Simulation summary

Crystal	Space group	System	Theory	Result	experiment
rhombohedral ordered In0.6Al0.4As0.2Sb0.8	R3m, No. 160	(0001) in-plane biaxial strain of -1.5%	DFT (PBEsol)	lowest q = 0 optical phonon frequency ν_opt (minus sign if imaginary) 26.38 cm^-1	-
orthorhombic In2AlBAs4	Amm2, No. 38	(001) in-plane biaxial strain of +2.25%, no out-of-plane cell relaxation	r2SCAN meta-GGA	lowest q = 0 optical phonon frequency ν_opt (minus sign if imaginary) 51.27 cm^-1	-
purple plague (AuAl2)	-	(111) in-plane biaxial strain of -1%	r2SCAN-L	V/N 18.0 Å^3/atom	unstrained AuAl2 (Fm-3m): volume 18.00 Å³/atom (diffraction)
monoclinic ordered LuBr0.5Cl0.5I2	Pm, No. 6	-	PET-OMat-S+D3(BJ) (machine-learned potential)	V/N 34.6 Å^3/atom	-
In2AlGaS4	P1	-	PET-OMAD-S (machine-learned potential)	compression modulus 32 GPa	-
monoclinic Nb2Mo3 intermetallic	C2/m, No. 12	-	RPA@r2SCAN	ΔEf -0.08 eV atom⁻¹	-
rhombohedral Ga7P3As3Sb	R3m, No. 160	uniaxial [0001] strain of +1.2%	r2SCAN meta-GGA	elastic strain energy 1.462 meV/atom; stress along the uniaxial loading direction (positive for tension) 1.742 GPa	-
Zr4GaSi	I422	-	MACE-MPA-0 (machine-learned potential)	V/N 19.8 Å^3/atom	-
tetragonal V5Al intermetallic	P4/mmm, No. 123	-	PBEsol+DMFT	highest long-lived on-site d-electron moment in the paramagnetic (PM) phase 0.280 μB; instantaneous d-shell moment (maximum over sites) 1.946 μB; ratio of the quasiparticle effective mass to the band mass 1.295	-
wurtzite indium phosphide	P63mc, No. 186	uniaxial ε_[1-100] = +1.5%, ε⊥ = 0	Vashishta (force field)	elastic strain energy 1.874 meV/atom; stress along the uniaxial loading direction (positive for tension) 1.534 GPa	-
hexagonal V3AlC2 (vanadium aluminum carbide)	P63/mmc, No. 194	-	DFT (PBEsol)	room-temperature resistivity 20.8 uOhm cm	-
tetragonal HfMnRu2 intermetallic	P4/mmm, No. 123	-	DFT (PBEsol)	V/N 14.8 Å^3/atom	-